formula	symmetry	system	theory	remark	result	lab value
KIF2	P6_3/mmc	+3% biaxial strain in the (10-10) plane, other dimensions held	HSEsol	-	computed smallest direct gap 2.931 eV; energy relative to the unstrained cell 5.604 meV/atom; mean in-plane stress, positive in tension 1.097 GPa	-
HgB2C8N8	P-3m1	+3% biaxial strain in the (0001) plane	HSE06+D3	-	lattice constant a 8.066 Å; lattice constant c 5.865 Å; density 2.162 g/cm³; mean distance to the nearest neighbour 1.262 Å; shortest distance from N to its first shell of neighbours 1.150 Å; longest distance from N to its first shell of neighbours 1.153 Å	unstrained HgB2C8N8 (P-3m1): a = 7.817, c = 6.017 Å
potassium silver zinc selenide (K3AgZn2Se4)	Cm	-	RS-DDH	-	computed smallest direct gap 2.720 eV	-
YHBr2	P6_3/mmc	-	r2SCAN+rVV10	-	formation energy -1.9 eV per atom	-
vanadium palladium nickel germanide (VPdNi2Ge2)	P4mm	-	GGA-PBEsol	-	density of states within about 0.2 eV of the Fermi level 0.938 states/eV per atom; shear modulus (Hill average) 55.68 GPa; Young's modulus (Hill average) 151.8 GPa; elastic constant C11 221.7 GPa; elastic constant C12 159.3 GPa; elastic constant C13 156.7 GPa	-
Cd2HgZnSe4	Cm	-	M11	-	computed band gap 5.5 eV	-
Ge5SSe2Te2	I4mm	-	MACE-MPA-0 (machine-learned potential)	-	volume 25 Å³ per atom	-
ZnSe (zinc selenide)	R3m	-2% biaxial strain in the (0001) plane	r²SCAN	-	volume 22 Å³ per atom	unstrained ZnSe (F-43m): volume 22.76 Å³/atom (diffraction)
MoVSi2C4	P3m1	-	HSE	-	density of states within about 0.2 eV of the Fermi level 0.291 states/eV per atom; shear modulus (Hill average) 72.93 GPa; Young's modulus (Hill average) 198.4 GPa; elastic constant C11 385.0 GPa; elastic constant C12 159.2 GPa; elastic constant C13 146.5 GPa	-
ZnAgCuGeS4	I-4	-	r2SCAN0	-	computed smallest direct gap 2.617 eV	-
InVO4	Cmcm	-	DFT-LDA	doubtful: it includes the strain energy of another functional's geometry	formation energy -2.3 eV per atom	-
CdZn2Te3	P31m	-	PET-OMat-S (machine-learned potential)	-	volume 32 Å³ per atom	-